{"compound": "AlInGaBAs4", "space_group": "Pm", "system": "at 3 GPa", "method": "HSE06 hybrid DFT", "theoretical lowest direct bandgap [eV]": 1.087}
{"compound": "tetragonal TiMo2CN2", "space_group": "I4mm", "method": "DFT-LDA", "formation energy [eV per atom]": -0.86}
{"compound": "tetragonal Ti2Mo2N3", "space_group": "I4/mmm", "method": "DFT-LDA", "DOS within ~0.2 eV of EF [states/eV per atom]": 0.379}
{"compound": "monoclinic GaAl2N2As", "space_group": "Cm", "method": "HSE06 hybrid DFT", "remark": "doubtful", "theoretical lowest direct bandgap [eV]": 0.218}
{"compound": "tetragonal LuGe2TaO8", "space_group": "I-4", "method": "DFT (PBEsol)", "remark": "without LO-TO splitting", "maximum zone-center phonon frequency (no LO-TO splitting) [cm-1]": 777}
{"compound": "orthorhombic TiRu2RhAl2", "space_group": "Cmmm", "system": "+1.2% strain applied along the [010] axis", "method": "MACE-MPA-0 (machine-learned potential)", "lowest q = 0 optical phonon frequency ν_opt (minus sign if imaginary) [cm-1]": 133.8}
{"compound": "fluorite-type PtGa2", "system": "+1% strain applied along the [001] axis", "experiment": "unstrained PtGa2 (Fm-3m): volume 17.21 Å³/atom (diffraction)", "method": "rVV10", "atomic volume [Å^3/atom]": 18.8}
{"compound": "tetragonal CaMgSF2", "space_group": "P4mm", "method": "r2SCAN meta-GGA", "theoretical lowest direct bandgap [eV]": 4.163}
{"compound": "cubic perovskite SrFeO3", "space_group": "Pm-3m", "system": "+3% biaxial strain in the (110) plane", "experiment": "SrFeO3 (Pm-3m): band gap 0.0 eV (film, ellipsometry)", "method": "HSE06 hybrid DFT", "theoretical energy band gap [eV]": 0.00}
{"compound": "Zn5S4Se", "space_group": "I-4", "method": "r2SCAN meta-GGA", "conduction-band effective mass [m0]": 0.18}
{"compound": "monoclinic CsNaCdO2", "space_group": "C2/m", "method": "r2SCAN+D3(BJ)", "atomic volume [Å^3/atom]": 19.1}
{"compound": "AlIn2P3", "space_group": "P6322", "method": "WC", "remark": "doubtful: it includes the strain energy of another functional's geometry", "ΔE_mix vs. P63/mmc AlP and P63/mmc InP [meV per atom]": 68.60}